Computed values

Q: What does PBEsol give for Pt3Sb (I4/mmm) (strained +1.5% in shear between [100] and [001]) (remark: doubtful)?
A: The density of states within about 0.2 eV of the Fermi level is 0.180 states/eV per atom.

Q: What does Stillinger-Weber (force field) give for ordered CdS0.5Se0.5 (P3m1) (uniaxially strained by +1% along [11-20])?
A: The energy relative to the unstrained cell is 0.741 meV/atom and the uniaxial stress, positive in tension is 0.874 GPa.

Q: What does rigid-ion Morse (force field) give for monoclinic ZrO2 (P21/c) (biaxial ε_∥ = -2.25%, (010) plane)?
A: The energy relative to the unstrained cell is 10.59 meV/atom and the mean in-plane stress, positive in tension is -6.895 GPa.

Q: What does PBE+D3(BJ) give for LaSb2 (Cmce)?
A: The volume is 30.1 Å³ per atom.

Q: What does GFN1-xTB (tight binding) give for Bi2Te3 (R-3m) (biaxial ε_∥ = +1%, (0001) plane)?
A: The energy relative to the unstrained cell is 0.825 meV/atom and the mean in-plane stress, positive in tension is 0.428 GPa.

Task: estimate the PBEsol+D3 result for AlGa3PAs3 (Cm) (biaxial ε_∥ = +0.8%, (010) plane).
Answer: calculated smallest direct gap 0.918 eV

Q: What does HSE03 give for CdI2-type HfS2?
A: The calculated band gap is 1.44 eV.
In the lab, it shows a band gap of 1.96 eV (1T octahedral layered).

Q: What does LDA give for AlInS3 (R-3c)?
A: The volume is 18.8 Å³ per atom.

Q: What does PBEsol give for Al6Ru4EuLa (P6/mmm)?
A: The density is 6.791 g/cm³, the mean distance to the nearest neighbour is 2.654 Å, the lattice constant a is 5.497 Å, the lattice constant c is 8.009 Å and the mean distance from the La site to its 18 nearest neighbours is 3.328 Å.

Q: What does Tersoff (force field) give for a free-standing 2D crystal of BN (under an in-plane biaxial strain of +2.4%) (remark: without LO-TO splitting)?
A: The highest zone-center phonon frequency is 1520 cm⁻¹.

Q: What does r2SCAN give for RuSi (P213) (in the FeSi lattice)?
A: The calculated band gap is 0.28 eV.

Task: estimate the PBEsol result for TiMn2NbO8 (Cmmm) (on the lattice of TiV2NbO8).
Answer: density of states within about 0.4 eV of the Fermi level 0.399 states/eV per atom and spin polarisation near the Fermi level -21.18 %